Computed values

L21 NbRu2Al | RPBE | DOS within ~0.2 eV of EF: 0.067 states/eV per atom
zinc-blende Si0.5Ge0.5 (F-43m) | GW (G0W0 from PBE) | calculated band-gap energy: 1.01 eV; vs expt.: Si0.5Ge0.5 (alloy, amorphous): optical gap 1.45 eV (film, hydrogenated a-Si,Ge:H, about 50 at.% Ge, glow discharge, Tauc plot)
ordered GaP0.5Sb0.5 (P3m1) | AM05 | V/N: 24.7 A^3/atom
Pb3SnSe4 (P4/mmm), +2.4% uniaxial strain along [110] | HSE06 | calculated lowest direct bandgap: 0.436 eV
Sn2GeSiO8 (Pm), +1.5% biaxial strain in the (001) plane | HSE06@PBE | calculated lowest direct bandgap: 2.754 eV
BaAlBO3F2 (P-62c) | WC | electron effective mass: 0.45 m₀
CdHgSTe (R3m) | PET-OMAD-S (machine-learned potential) (remark: without LO-TO splitting) | highest-frequency Γ mode without LO–TO splitting: 256 cm^-1
TiMoSe2Te2 (P3m1) | r2SCAN+D3(BJ) | mass density: 6.466 g/cm³ | mean nearest-neighbour (NN) spacing: 2.610 Å | cell parameter a: 3.508 Å | lattice parameter c: 13.42 Å | average of the 6 shortest interatomic distances from the Ti site: 2.648 Å
Co6HfZr2Si6 (C2/m), -1.5% uniaxial strain along [100] | GGA-PBE | calculated band-gap energy: 0.00 eV
ordered Hg0.5Zn0.5S (R3m) | GGA-PBEsol | directionally averaged hole effective mass (harmonic mean): 0.146 m₀
PdAuSn8 (C222), +2% biaxial strain in the (001) plane | GGA-PBE | maximum first-shell bond length around tin: 3.138 Å | strain along the (001) plane normal: -1.817 %
Mn2SiO4 (Fd-3m) | PET-OMat-S (machine-learned potential) (remark: not the ground state) | B0: 161 GPa; vs expt.: Mn2SiO4 (Pnma): bulk modulus 129 GPa
HfMoN2 (P-3m1) | PET-OMAD-S (machine-learned potential) | GH: 152.2 GPa | isotropic Young's modulus in the Voigt–Reuss–Hill (VRH) scheme: 387.4 GPa | C11: 418.0 GPa | C12: 148.2 GPa | C13: 226.8 GPa | C33: 592.0 GPa
ZrP2S6 (Fdd2) | GGA-PBEsol | formation energy per atom: -0.69 eV/atom
In2TiMoO6 (P4/mmm) | revPBE (remark: doubtful: it includes the strain energy of another functional's geometry) | formation energy per atom: -1.68 eV/atom
PbRu2ZrO6 (P4/mmm) | GGA-PBEsol | mass density: 8.555 g/cm³ | mean nearest-neighbour (NN) spacing: 2.085 Å | cell parameter a: 3.824 Å | lattice parameter c: 7.918 Å | average of the 12 shortest interatomic distances from the Zr site: 2.517 Å
As4Se4BrClI2, isolated sheet, +1.5% uniaxial strain along a shortest lattice vector | GGA-PBEsol | VBM depth below vacuum: 5.39 eV
In3Ga3Al2N8 (Cm) | LDA | calculated band-gap energy: 0.85 eV
Ca2HfRuO6 (I4/m), on the lattice of Sr2HfRuO6 | GGA-PBEsol | DOS within ~0.2 eV of EF: 0.298 states/eV per atom | spin polarization P close to the Fermi level: -98.16 % | highest spin moment of any atom: 1.398 Bohr magnetons
Sc3InAlN5 (Cm) | GGA-PBEsol | V/N: 11.0 A^3/atom
Sn2Ge3Si3 (P3m1), at 8 GPa | PET-OMAD-S (machine-learned potential) | V/N: 22.0 A^3/atom
monoclinic KO3Cl (P2_1/m) | HSE06@PBE | calculated band-gap energy: 7.15 eV; vs expt.: band gap 8.0 eV (reflection and photoemission yield spectra)
GaAlPSb (Pmm2) | GW (G0W0 from PBE) (remark: doubtful: the step to a band edge, which was taken from another method's bands, may not hold here) | calculated lowest direct bandgap: 1.079 eV
L21 Ru2FeSn | AM05 | DOS within ~0.2 eV of EF: 0.690 states/eV per atom | average electron speed at the Fermi level: 3.296 10⁵ m/s | spin polarization P close to the Fermi level: 53.76 % | GH: 96.27 GPa | isotropic Young's modulus in the Voigt–Reuss–Hill (VRH) scheme: 252.3 GPa | C11: 318.2 GPa